{"compound": "strontium hexafluorosilicate (SrSiF6)", "space_group": "R-3m", "method": "HSE06", "computed band gap E_g [eV]": 10.20}
{"compound": "ScZr8Nb7C16", "space_group": "P-1", "method": "r²SCAN", "enthalpy of formation [eV per atom]": -0.86}
{"compound": "manganese bismuth telluride (Bi2MnTe4)", "space_group": "R-3m", "experimental value": "band gap 0.17 eV (single crystal, 30 K, infrared interband onset)", "method": "HSE06", "computed minimum direct band gap [eV]": 1.19}
{"compound": "LaIn4 (131)", "space_group": "Cmmm", "method": "r²SCAN", "vacuum work function [eV]": 3.59}
{"compound": "TiNb4Mo3", "space_group": "Im-3m", "system": "(110) surface", "method": "the study of adsorption in HSE06+D4 (starting from r2SCAN's structures)", "ΔE_ads(CO) at the HSE06-D4 level [eV]": -3.13}
{"compound": "AuPO4", "space_group": "C2/c", "method": "HSE06", "enthalpy of formation [eV per atom]": -1.35}
{"compound": "BaGa", "space_group": "R-3m", "method": "r2SCAN+rVV10", "cell volume per atom [Å³/atom]": 38.6}
{"compound": "YTa3O9 (10-2)", "space_group": "P2_1/m", "method": "r²SCAN", "ionization potential (IP) [eV]": 7.15}
{"compound": "CaNi3Al2", "space_group": "P6/mmm", "system": "(10-10) surface, no spin", "method": "r²SCAN", "surface energy σ [J/m²]": 1.61}
{"compound": "NbW4 (11-20)", "space_group": "R-3m", "method": "the study of adsorption in HSE06+D4 (starting from r2SCAN's structures)", "ΔE_ads(CO) at the HSE06-D4 level [eV]": -2.488}
{"compound": "SrAu11In", "space_group": "C2/m", "method": "r²SCAN", "net magnetization [μB per atom]": 0.00}
{"compound": "TeSe", "space_group": "P1", "method": "r²SCAN", "cell volume per atom [Å³/atom]": 32.4}
{"compound": "RbBiO2", "space_group": "C2/c", "method": "HSE06", "computed band gap E_g [eV]": 3.05}
{"compound": "Co3Al2B2", "space_group": "Cmmm", "system": "spin polarisation off", "method": "r²SCAN", "enthalpy of formation [eV per atom]": -0.32}
{"compound": "CrTe7S7O29(SO3)", "space_group": "P1", "method": "r²SCAN", "density ρ [g/cm3]": 3.97, "energy relative to competing phases [meV atom⁻¹]": 136, "cohesive energy (E_coh) [eV per atom]": 3.90}
{"compound": "MoPd", "space_group": "Pmma", "method": "r²SCAN", "enthalpy of formation [eV per atom]": 0.01}
{"compound": "Ni4Ir", "space_group": "I4/m", "system": "(121) surface", "method": "r²SCAN", "remark": "on (121), O next to Ni, H to Ir", "r²SCAN barrier height ΔE‡ for dissociating adsorbed H2O [eV]": 0.77, "r2SCAN H2O(g) dissociative chemisorption barrier [eV]": 0.26, "r2SCAN dissociative adsorption energy of H2O (adjacent fragments) [eV]": -0.91, "transition-state energy E_TS for dissociative adsorption of H2O (r²SCAN) [eV]": 0.263}
{"compound": "Sr8Hg7BeS16", "space_group": "P-1", "method": "r²SCAN", "net magnetization [μB per atom]": 0.00}
{"compound": "Ta2Ru3Sn2", "space_group": "R3m", "method": "r²SCAN", "cell volume per atom [Å³/atom]": 17.4}
{"compound": "plutonium triiodide (PuI3)", "space_group": "Cmcm", "method": "r2SCAN+rVV10", "remark": "the magnetic order is undecided", "net magnetization [μB per atom]": 1.25}
{"compound": "Cu3Ir3S8", "space_group": "R-3m", "method": "r²SCAN", "net magnetization [μB per atom]": 0.00}
{"compound": "LiLa2RuO6", "space_group": "P2_1/c", "experimental value": "ordered moment 2.2 μB (for Ru, give or take 0.2, by neutron diffraction)", "method": "PBEsol", "maximum local magnetic moment [μB]": 1.38, "saturation magnetisation μ_0M_s [T]": 0.00, "energy advantage of parallel spin alignment over the best alternative arrangement [meV per magnetic atom]": -41}
{"compound": "TlBa3OTe", "space_group": "Cmcm", "system": "spin polarisation off", "method": "r2SCAN+rVV10", "density ρ [g/cm3]": 6.04, "cohesive energy (E_coh) [eV per atom]": 4.15, "DOS at the Fermi level [per eV per atom]": 0.66}
{"compound": "Hf3TaN2", "space_group": "P2_1/m", "method": "HSE06", "computed band gap E_g [eV]": 0.00}
{"compound": "padmaite (BiPdSe)", "system": "(100) surface", "method": "RPBE", "vacuum work function [eV]": 4.37}
{"compound": "Bi2MgO4", "space_group": "C2/m", "method": "G0W0 with spin-orbit coupling", "computed band gap E_g [eV]": 3.51}
{"compound": "SrCaSmBiO6", "space_group": "Pc", "method": "r2SCAN+rVV10", "enthalpy of formation [eV per atom]": -2.70}
{"compound": "Sr2CaTi3O9", "space_group": "P4/mmm", "method": "DD-RSH-CAM with spin-orbit coupling", "computed band gap E_g [eV]": 4.32}
{"compound": "BiSbTe3", "space_group": "R3m", "method": "rev-vdW-DF2", "cell volume per atom [Å³/atom]": 33.8}
{"compound": "Th4As3Se", "space_group": "Pmmm", "method": "r2SCAN+rVV10", "shear modulus [GPa]": 46, "modulus of elasticity in tension [GPa]": 121}
{"compound": "FePd7 (111)", "space_group": "Fm-3m", "method": "r²SCAN", "adsorption energy of the undissociated CH4 molecule with the r²SCAN meta-GGA [eV]": -0.10}
{"compound": "Ru36O", "space_group": "P-3m1", "system": "spin polarisation off", "method": "r²SCAN", "cell volume per atom [Å³/atom]": 13.4}